Simulation summary

Task: estimate the AM05 result for NdGaO3 (space group Pnma).
Answer: longitudinal sound speed 6.15 km/s, transverse acoustic velocity 3.29 km/s and Debye temperature TD 482 K
In the lab, NdGaO3 (Pnma) shows a Debye temperature of 514.2 K (77 K, from elastic constants, ultrasonic elastic constants).

Q: What does GGA-PBE give for CoSb3 (space group Im-3)?
A: The longitudinal sound speed is 4.67 km/s, the transverse acoustic velocity is 2.79 km/s and the Debye temperature TD is 319 K.
Measurements on CoSb3 (Im-3) find a longitudinal speed of sound of 4623 m/s (skutterudite, 298 K), a transverse speed of sound of 2788 m/s and a Debye temperature of 307 K (skutterudite, 298 K, from elastic constants, 99.5% dense).

Task: estimate the optB88-vdW result for tetragonal AgGaS2.
Answer: longitudinal sound speed 4.37 km/s, transverse acoustic velocity 1.99 km/s and Debye temperature TD 236 K
As measured, AgGaS2 (I-42d) has a Debye temperature of 255 K (T -> 0 K).

Q: What does r²SCAN give for V (space group Im-3m)?
A: The longitudinal sound speed is 6.05 km/s, the transverse acoustic velocity is 2.14 km/s and the Debye temperature TD is 294 K.
In experiments on it, the longitudinal speed of sound is 6000 m/s (bcc), the transverse speed of sound is 2780 m/s (bcc) and the Debye temperature is 380 K (bcc, calorimetric).